DFT results

Calculations on Cd6S5Se (space group Cm) with Stillinger-Weber (force field) yield a mean atomic volume of 25.3 Å^3/atom.
Calculations on NaAg2Cu3Cl6 (space group P31m) with GGA-PBEsol yield a mean atomic volume of 21.7 Å^3/atom.
Calculations on LiCo3Fe3SiGe3 (space group R3m) with GGA-PBE yield a mean atomic volume of 12.3 Å^3/atom.
Calculations on rock-salt ScP with LDA yield a mean atomic volume of 17.7 Å^3/atom. Measurements on it find a volume of 18.74 Å³/atom (diffraction).
Calculations on TaNb3O10 (space group Pm) with MACE-MPA-0 (machine-learned potential) yield a mean atomic volume of 17.7 Å^3/atom.
Calculations on Ta3Nb2CrN6 (space group P3) with GGA-PBEsol yield a mean atomic volume of 10.9 Å^3/atom.
With GGA-PBE, we obtain for wurtzite AlAs (space group P63mc) a mean atomic volume of 23.5 Å^3/atom. Measurements on AlAs (F-43m) find a volume of 22.67 Å³/atom (diffraction).
With GGA-PBEsol, we obtain for Mg3ZnSn2Si2O12 (space group R3) a mean atomic volume of 10.1 Å^3/atom.
Calculations on cubic SrTiO3 (space group Pm-3m) with vdW-DF-cx yield a mean atomic volume of 11.9 Å^3/atom. In experiments on it, the volume is 11.91 Å³/atom (diffraction).
With PET-MAD-S 1.6+D3(BJ) (machine-learned potential), we obtain for HfS2 (space group C2/m) a mean atomic volume of 22.4 Å^3/atom.
Calculations on AsP (space group R3m) with GGA-PBEsol yield a mean atomic volume of 18.3 Å^3/atom.
Calculations on HfZr3Se8 (space group P-3m1) with MACE-MPA-0+D3(BJ) (machine-learned potential) yield a mean atomic volume of 24.4 Å^3/atom.